DFT results

Formula, Symmetry, System, observed, Functional, Remark, Result
tetragonal Al4CuAg, P4/mmm, -, -, HISS, -, density of states within about 0.4 eV of the Fermi level 0.212 states/eV per atom; highest zone-centre vibration of the computed cell 323.3 cm⁻¹
orthorhombic InGaAu2Ba, F222, -, -, r2SCAN, -, density of states within about 0.4 eV of the Fermi level 0.519 states/eV per atom; highest zone-centre vibration of the computed cell 153.4 cm⁻¹
PVO4, I41/amd, -, "PVO4 (Cmcm): ordered moment = 0.8 μB (for V, 2 K, neutron powder diffraction)", r2SCAN, -, density of states within about 0.4 eV of the Fermi level 0.244 states/eV per atom; spin polarisation near the Fermi level 100 %; largest spin moment on one atom 1.956 μB
tetragonal Fe2YGe2, I4/mmm, -, -, PBEsol, -, density of states within about 0.4 eV of the Fermi level 0.936 states/eV per atom; spin polarisation near the Fermi level -41.84 %; largest spin moment on one atom 0.684 μB
Ni2Ta4S7O5, Amm2, -, -, PBEsol, -, density of states within about 0.4 eV of the Fermi level 0.331 states/eV per atom; highest zone-centre vibration of the computed cell 848.9 cm⁻¹; largest spin moment on one atom 0.499 μB
tetragonal AuAgTa3, I4mm, -, -, optB88-vdW, -, density of states within about 0.4 eV of the Fermi level 0.604 states/eV per atom
La6SnPbO4, Cmmm, -, -, PBEsol, -, density of states within about 0.4 eV of the Fermi level 0.455 states/eV per atom; highest zone-centre vibration of the computed cell 370.4 cm⁻¹
cubic AuGeSb, P2_13, -, -, PBEsol, doubtful, density of states within about 0.4 eV of the Fermi level 0.372 states/eV per atom
orthorhombic InNbHf2, Cmmm, -, -, r2SCAN+rVV10, -, density of states within about 0.4 eV of the Fermi level 0.923 states/eV per atom
tetragonal Rh2CuTi3, P4/mmm, -, -, HSE06, -, density of states within about 0.4 eV of the Fermi level 0.679 states/eV per atom
orthorhombic GaIn2Zn3Pd3Rh3, Cmm2, -, -, HSEsol, -, density of states within about 0.4 eV of the Fermi level 0.254 states/eV per atom
orthorhombic Ni2Ta, Cmcm, on the lattice of TaPt2, -, LDA, -, density of states within about 0.4 eV of the Fermi level 0.553 states/eV per atom
tetragonal Al4Cu4Mo3V, I4mm, -, -, r2SCAN+SOC, -, density of states within about 0.4 eV of the Fermi level 0.442 states/eV per atom
MnVCo6In4, C2/m, -, -, optB86b-vdW, -, density of states within about 0.4 eV of the Fermi level 0.762 states/eV per atom; spin polarisation near the Fermi level 2.90 %; largest spin moment on one atom 2.998 μB
rhombohedral PtNi3Ba8, R-3m, -, -, HISS, -, density of states within about 0.4 eV of the Fermi level 0.541 states/eV per atom; energy of mixing from Ba2Pt and Ba2Ni in the R-3m structure 1.257 meV/atom
tetragonal PdNiRu2P2, P-4m2, -, -, LDA, doubtful, density of states within about 0.4 eV of the Fermi level 0.513 states/eV per atom
trigonal PtZr3Se8, P-3m1, at 3 GPa, -, r2SCAN+rVV10, -, density of states within about 0.4 eV of the Fermi level 0.152 states/eV per atom
orthorhombic Cu3Sr2O5, Cmmm, -, -, PBEsol, -, density of states within about 0.4 eV of the Fermi level 0.271 states/eV per atom
tetragonal NbTaTiC3, P4mm, -, -, LDA, -, density of states within about 0.4 eV of the Fermi level 0.307 states/eV per atom
Nb10ReNi, I4/mmm, -, -, r2SCAN+rVV10, -, density of states within about 0.4 eV of the Fermi level 0.922 states/eV per atom
orthorhombic Pd2SO, Fmmm, -, -, r2SCAN+rVV10, -, density of states within about 0.4 eV of the Fermi level 0.246 states/eV per atom
hexagonal MgHfB4, P6/mmm, 2 + 2 superlattice, -, r2SCAN, -, density of states within about 0.4 eV of the Fermi level 0.133 states/eV per atom
orthorhombic GaNi2Hf, Immm, -, -, HISS, -, density of states within about 0.4 eV of the Fermi level 0.426 states/eV per atom
tetragonal InMoO4, I4_1md, -, -, r2SCAN, -, density of states within about 0.4 eV of the Fermi level 0.279 states/eV per atom; spin polarisation near the Fermi level 92.94 %; highest zone-centre vibration of the computed cell 732.0 cm⁻¹; largest spin moment on one atom 0.653 μB
Ti2NiPd2, Cm, -, -, PBEsol, -, density of states within about 0.4 eV of the Fermi level 0.922 states/eV per atom; shear modulus (Hill average) 41.94 GPa; Young's modulus (Hill average) 116.7 GPa; highest zone-centre vibration of the computed cell 282.7 cm⁻¹; energy of mixing from Ti2Ni3 and Ti2Pd3 in the C2/m structure 23.21 meV/atom; Poisson's ratio (Hill average) 0.392
monoclinic Nb4Se3S5, Cm, -, -, rev-vdW-DF2, -, density of states within about 0.4 eV of the Fermi level 0.542 states/eV per atom
triclinic SnTiNbTaS8, P-1, -, -, rVV10, -, density of states within about 0.4 eV of the Fermi level 0.421 states/eV per atom; shear modulus (Hill average) 24.91 GPa; Young's modulus (Hill average) 61.07 GPa; highest zone-centre vibration of the computed cell 334.2 cm⁻¹; Poisson's ratio (Hill average) 0.226
Zr3GaN, Cmcm, -, -, optPBE-vdW, -, density of states within about 0.4 eV of the Fermi level 0.624 states/eV per atom
orthorhombic Al4AuPt5Ca2, Cmmm, -, -, r2SCAN, doubtful, density of states within about 0.4 eV of the Fermi level 0.280 states/eV per atom
tetragonal W5MoNb2Ta4, I4mm, -, -, r2SCAN, -, density of states within about 0.4 eV of the Fermi level 0.728 states/eV per atom; highest zone-centre vibration of the computed cell 246.4 cm⁻¹; energy of mixing from Ta2NbMo3 and Ta2NbW3 in the P4/mmm structure 0.003 meV/atom
CaPtIn2, Cmcm, -, -, SG4, -, density of states within about 0.4 eV of the Fermi level 0.403 states/eV per atom
monoclinic Pt4IrCo, C2/m, -, -, HISS, -, density of states within about 0.4 eV of the Fermi level 0.425 states/eV per atom; spin polarisation near the Fermi level 1.41 %; largest spin moment on one atom 2.538 μB